First-principles data

CaInSeS [R3m] by HSE06 hybrid DFT => volume 24.7 Å3/atom
Ag2CdGeSe2Te2 [C2] by DFT (PBEsol) => volume 28.3 Å3/atom
CsTlCu2Br3Cl [P1], -2.4% biaxial strain in the (001) plane by HSE06 hybrid DFT => computed minimum direct band gap 4.021 eV
YAuNiGe2 [I-4m2], same cell size and shape as YCuNiGe2 by DFT-LDA => near-Fermi-level density of states (DOS, window half-width ≈ 0.2 eV) 0.376 states/eV per atom
Sc2TiN [Immm] by DFT (PBEsol) => lowest optical phonon frequency at Γ (imaginary shown as negative) 211.8 cm⁻¹
Ge2Sc [Fmmm] by SG4 => volume 18.0 Å3/atom
Sc2Zn [I4/mmm] by PET-OMAD-S (machine-learned potential) => E_form -0.23 eV atom⁻¹
zirconium triselenide (ZrSe3) [P21/m] by HSE06+D3(BJ) => volume 22.4 Å3/atom; vs measured: volume = 23.74 Å³/atom (diffraction)
Ta2VC [P63/mmc] by PET-OMat-S (machine-learned potential) => C11 242.6 GPa, C12 265.6 GPa, C13 113.0 GPa, C33 326.0 GPa, C44 27.15 GPa
HfZrTiSe6 [P3m1] by r2SCAN+D3(BJ) => E_form -1.46 eV atom⁻¹
InAlTe3 [P21/m], [010]–[001] shear strain: +1.2% by HSE06+D3 => mean distance to the closest neighbouring atom 2.687 Å, minimum first-shell coordination distance d_min of Al 2.542 Å, maximum distance from Al to its first-shell neighbors 2.677 Å
Ga3AlAs3N [Pmm2] by PET-OMat-S (machine-learned potential) => lowest optical phonon frequency at Γ (imaginary shown as negative) 61.60 cm⁻¹
LuRhF6 [R-3] by WC => E_form -2.69 eV atom⁻¹
CsKAl2Pb2 [P4mm] by r2SCAN meta-GGA => lowest optical phonon frequency at Γ (imaginary shown as negative) 20.43 cm⁻¹
Al3B2P3As2 [R3m], under biaxial strain of +1.5% in the (0001) plane, other dimensions fixed by HSE06 hybrid DFT => computed E_g 1.28 eV
H3SBr [R3m], under uniaxial strain of -3% in the [1-100] direction by rVV10 (remark: doubtful: it relaxed to a cell whose proportions differ from the given one's by over 8%) => lowest optical phonon frequency at Γ (imaginary shown as negative) 120.9 cm⁻¹